Calculated properties

Compound & Space group & Theory & Remark & Result & observed \\
\hline
monoclinic Cs$_3$AsO$_3$S & No. 11 & r²SCAN+rVV10 & - & gap slope with pressure 139 meV/GPa; theoretical gap slope with log volume -3.71 eV; theoretical least direct gap slope with log volume -3.71 eV; hydrostatic bulk modulus 26.7 GPa & - \\
tetragonal MgLa$_2$O$_4$ & No. 139 & DFT (r2SCAN) & - & gap slope with pressure -9.7 meV/GPa; theoretical gap slope with log volume 1.43 eV; theoretical least direct gap slope with log volume 1.43 eV; hydrostatic bulk modulus 148 GPa & - \\
triclinic Ti$_6$Bi$_7$BaO$_{24}$ & No. 1 & DFT (r2SCAN) & - & gap slope with pressure -24.2 meV/GPa; theoretical gap slope with log volume 2.02 eV; theoretical least direct gap slope with log volume 0.79 eV; hydrostatic bulk modulus 83.8 GPa & - \\
orthorhombic Cr$_2$CaO$_4$ & No. 62 & r²SCAN+U & - & gap slope with pressure 8.8 meV/GPa; theoretical gap slope with log volume -1.70 eV; theoretical least direct gap slope with log volume -1.59 eV; log moment slope with log volume 0.22; hydrostatic bulk modulus 194 GPa & bulk modulus 183 GPa (295 K, synchrotron X-ray diffraction to 16.2 GPa) \\
C10H14B2Cl4MnN2O4 & P-1 & r²SCAN+rVV10 & - & gap slope with pressure 15.1 meV/GPa; theoretical gap slope with log volume -0.28 eV; theoretical least direct gap slope with log volume -0.28 eV; log moment slope with log volume 0.02; hydrostatic bulk modulus 18.5 GPa & - \\
ReSi2O3(PO4)3 & P-1 & DFT (r2SCAN) & - & gap slope with pressure 53.3 meV/GPa; theoretical gap slope with log volume -1.87 eV; theoretical least direct gap slope with log volume -1.82 eV; hydrostatic bulk modulus 35.0 GPa & - \\
triclinic Cu$_3$Na$_2$Ge$_4$O$_{12}$ & No. 2 & DFT (r2SCAN) & - & gap slope with pressure 3.8 meV/GPa; theoretical gap slope with log volume -0.20 eV; theoretical least direct gap slope with log volume -1.63 eV; log moment slope with log volume -0.01; hydrostatic bulk modulus 52.1 GPa & - \\
monoclinic SnN$_2$Se$_2$ & No. 12 & r²SCAN+rVV10 & - & gap slope with pressure -15.9 meV/GPa; theoretical gap slope with log volume 0.18 eV; theoretical least direct gap slope with log volume -0.08 eV; hydrostatic bulk modulus 11.2 GPa & - \\
chromatite (CrCaO$_4$) & - & DFT (r2SCAN) & - & gap slope with pressure -7.8 meV/GPa; theoretical gap slope with log volume 0.61 eV; theoretical least direct gap slope with log volume 0.61 eV; hydrostatic bulk modulus 78.4 GPa & bulk modulus 103.7 GPa (powder, energy-dispersive X-ray diffraction in a diamond anvil cell) \\
Nd(OH)3 & P63/m & DFT (r2SCAN) & 4f levels left out & gap slope with pressure 42.9 meV/GPa; theoretical gap slope with log volume -3.04 eV; theoretical least direct gap slope with log volume -3.04 eV; hydrostatic bulk modulus 70.8 GPa & - \\
monoclinic ZnAg$_2$SiO$_4$ & No. 7 & DFT (r2SCAN) & - & gap slope with pressure 7.2 meV/GPa; theoretical gap slope with log volume -0.78 eV; theoretical least direct gap slope with log volume -1.61 eV; hydrostatic bulk modulus 109 GPa & - \\
orthorhombic Pt$_2$PdZnO$_6$ & No. 65 & DFT (r2SCAN) & - & gap slope with pressure 15.8 meV/GPa; theoretical gap slope with log volume -3.42 eV; theoretical least direct gap slope with log volume -3.49 eV; hydrostatic bulk modulus 216 GPa & - \\
monoclinic TlSbSe$_2$ & No. 11 & r²SCAN+rVV10 & - & gap slope with pressure -57.2 meV/GPa; theoretical gap slope with log volume 1.77 eV; theoretical least direct gap slope with log volume 1.88 eV; hydrostatic bulk modulus 30.9 GPa & - \\
cubic SnPtTe & No. 198 & DFT (r2SCAN) & - & gap slope with pressure 10.1 meV/GPa; theoretical gap slope with log volume -1.08 eV; theoretical least direct gap slope with log volume -1.38 eV; hydrostatic bulk modulus 107 GPa & - \\
triclinic Y$_2$MoO$_{12}$Se$_3$ & No. 2 & DFT (r2SCAN) & - & gap slope with pressure -1.6 meV/GPa; theoretical gap slope with log volume 0.13 eV; theoretical least direct gap slope with log volume -0.22 eV; hydrostatic bulk modulus 80.8 GPa & - \\
YCuSnS₃ & P2₁/m & DFT (r2SCAN) & - & gap slope with pressure -13.0 meV/GPa; theoretical gap slope with log volume 0.56 eV; theoretical least direct gap slope with log volume -1.01 eV; hydrostatic bulk modulus 43.3 GPa & - \\
Ca2YW2O8(AsO4) & I41/a & DFT (r2SCAN) & - & gap slope with pressure 6.3 meV/GPa; theoretical gap slope with log volume -0.69 eV; hydrostatic bulk modulus 110 GPa & - \\
monoclinic WBaO$_4$ & No. 11 & DFT (r2SCAN) & - & gap slope with pressure 36.1 meV/GPa; theoretical gap slope with log volume -1.64 eV; theoretical least direct gap slope with log volume -1.64 eV; hydrostatic bulk modulus 45.3 GPa & WBaO4 (I41/a): bulk modulus 57 GPa; WBaO4 (scheelite, I41/a): pressure slope of the gap 8.9 meV/GPa (direct gap) \\
orthorhombic AgLaSrSe$_3$ & No. 63 & r²SCAN+rVV10 & - & gap slope with pressure -22.5 meV/GPa; theoretical gap slope with log volume 1.04 eV; theoretical least direct gap slope with log volume 0.32 eV; hydrostatic bulk modulus 46.1 GPa & - \\
rhombohedral Rh$_5$Sr$_6$O$_{15}$ & No. 155 & DFT (r2SCAN) & - & gap slope with pressure 11.4 meV/GPa; theoretical gap slope with log volume -1.10 eV; theoretical least direct gap slope with log volume -1.21 eV; log moment slope with log volume 4.28; hydrostatic bulk modulus 96.6 GPa & - \\
rhombohedral SnIn$_2$MnO$_6$ & No. 148 & r²SCAN+U & - & gap slope with pressure -65.5 meV/GPa; theoretical gap slope with log volume 6.65 eV; theoretical least direct gap slope with log volume 6.70 eV; log moment slope with log volume 0.05; hydrostatic bulk modulus 101 GPa & - \\
monoclinic VYSbO$_6$ & No. 9 & r²SCAN+U & - & gap slope with pressure -5.6 meV/GPa; theoretical gap slope with log volume 0.85 eV; theoretical least direct gap slope with log volume 0.58 eV; log moment slope with log volume 0.31; hydrostatic bulk modulus 153 GPa & - \\
monoclinic GaBa$_2$GeN & No. 11 & r²SCAN+rVV10 & - & gap slope with pressure -1.5 meV/GPa; theoretical gap slope with log volume 0.07 eV; theoretical least direct gap slope with log volume 0.85 eV; hydrostatic bulk modulus 45.2 GPa & - \\
rhombohedral ZnBaO$_2$ & No. 166 & DFT (r2SCAN) & - & gap slope with pressure 19.9 meV/GPa; theoretical gap slope with log volume -1.00 eV; theoretical least direct gap slope with log volume -2.21 eV; hydrostatic bulk modulus 50.2 GPa & - \\
monoclinic Sb$_2$S$_3$ & No. 14 & r²SCAN+rVV10 & - & gap slope with pressure -227 meV/GPa; theoretical gap slope with log volume 3.59 eV; theoretical least direct gap slope with log volume 4.24 eV; hydrostatic bulk modulus 15.8 GPa & Sb2S3 (Pnma): pressure slope of the gap -70 meV/GPa, bulk modulus 26.9 GPa (pressure-volume equation of state) \\
CaZn2IrO6 & C2/c & DFT (r2SCAN) & - & gap slope with pressure -10.8 meV/GPa; theoretical gap slope with log volume 1.45 eV; theoretical least direct gap slope with log volume 0.70 eV; log moment slope with log volume 0.35; hydrostatic bulk modulus 135 GPa & - \\
monoclinic CrCuBaS$_3$ & No. 11 & DFT (r2SCAN) & - & gap slope with pressure 13.7 meV/GPa; theoretical gap slope with log volume -0.83 eV; theoretical least direct gap slope with log volume -0.83 eV; log moment slope with log volume 0.31; hydrostatic bulk modulus 60.8 GPa & - \\
triclinic PbC$_2$O$_4$ & No. 2 & r²SCAN+rVV10 & - & gap slope with pressure -92.6 meV/GPa; theoretical gap slope with log volume 2.49 eV; theoretical least direct gap slope with log volume 2.52 eV; hydrostatic bulk modulus 26.9 GPa & - \\
monoclinic WCuO$_4$ & No. 14 & DFT (r2SCAN) & - & gap slope with pressure -28.7 meV/GPa; theoretical gap slope with log volume 5.33 eV; theoretical least direct gap slope with log volume 5.33 eV; log moment slope with log volume 0.34; hydrostatic bulk modulus 186 GPa & WCuO4 (P-1): bulk modulus 139 GPa \\
βI-CoLi$_2$SiO$_4$ & - & r²SCAN+U & - & gap slope with pressure 0.0 meV/GPa; theoretical gap slope with log volume 0.00 eV; theoretical least direct gap slope with log volume -0.16 eV; log moment slope with log volume 0.04; hydrostatic bulk modulus 96.5 GPa & - \\
Ca2LaSbO6 & Pc & DFT (r2SCAN) & - & gap slope with pressure 58.9 meV/GPa; theoretical gap slope with log volume -7.92 eV; theoretical least direct gap slope with log volume -7.94 eV; hydrostatic bulk modulus 134 GPa & - \\
monoclinic TaCsI$_6$ & No. 15 & r²SCAN+rVV10 & - & gap slope with pressure -143 meV/GPa; theoretical gap slope with log volume 1.96 eV; theoretical least direct gap slope with log volume 1.91 eV; hydrostatic bulk modulus 13.7 GPa & - \\